crystal & space group & case & method & remark & result & lab value \\
\hline
rhombohedral TiBiO$_3$ & R$\bar{3}$ & - & optB88-vdW & doubtful: it includes the strain energy of another functional's geometry & formation energy -2.43 eV per atom & - \\
galena (PbS) & Fm-3m & - & GGA-PBE & doubtful; without LO-TO splitting & highest zone-center phonon 44 cm⁻¹ & highest zone-centre phonon = 65.04 cm⁻¹ (300 K, zone-centre TO phonon) \\
trigonal VSnS$_2$Se$_2$ & P$\bar{3}$m1 & - & WC & - & density of states within about 0.2 eV of the Fermi level 0.574 states/eV per atom; spin polarisation near the Fermi level 67.44 %; largest spin moment on one atom 1.412 μB & - \\
rhombohedral magnesium germanium nitride & R$\bar{3}$m & - & AM05 & doubtful: the gap is so narrow that the bands may be inverted & electron effective mass 0.17 electron masses & - \\
monoclinic CoPt$_2$NiSi$_4$ & Pm & [001], [010] shear strain component = +6.75% & r²SCAN & - & computed band gap 0.00 eV & - \\
CrAl3O6 & R3 & at 3 GPa & GGA-PBE & doubtful & hole mass (harmonic mean over directions) 5.838 m_e & - \\
tetragonal CdSnO$_2$ & P4mm & lattice parameters set to MgSnO$_2$ values & GGA-PBE & - & computed band gap 0.45 eV & - \\
double perovskite Ba2YBiO6 & Fm-3m & - & r²SCAN & - & bulk modulus 128 GPa & - \\